Simulation summary

| formula | symmetry | case | theory | result | expt. |
|---|---|---|---|---|---|
| orthorhombic InS | Pnnm | - | PBEsol+D3 | calculated VBM–CBM gap 0.84 eV | band gap 1.9 eV (orthorhombic) |
| ZrTaCSi | R3m | - | MACE-MPA-0 (machine-learned potential) | cell volume per atom 15.0 Å^3/atom | - |
| ZrHfSiGe | Pm, No. 6 | +2% biaxial strain in the (001) plane | DFT-r2SCAN | cell volume per atom 18.2 Å^3/atom | - |
| SnGe2Si3N8 | Pm | -3% uniaxial strain along [100], other dimensions held | DFT-PBEsol | mean nearest-neighbour (NN) spacing 1.764 angstrom; shortest Sn–neighbor distance in the first coordination shell 1.949 angstrom; maximum distance from Sn to its first-shell neighbors 2.026 angstrom | - |
| MnNi4 | R-3m | - | MEAM (force field) | cell volume per atom 11.2 Å^3/atom | - |
| magnesium monoxide | - | +0.8% biaxial strain in the (001) plane | GW (G₀W₀@PBE) | calculated VBM–CBM gap 7.07 eV | unstrained MgO (magnesia, Fm-3m): band gap 7.8 eV |
| NaCrTe2 | R-3m | - | revPBE | maximum local spin moment 2.914 Bohr magnetons | - |
| rock-salt caesium chloride | - | - | revPBE | cell volume per atom 44.3 Å^3/atom | volume 43.24 Å³/atom (diffraction) |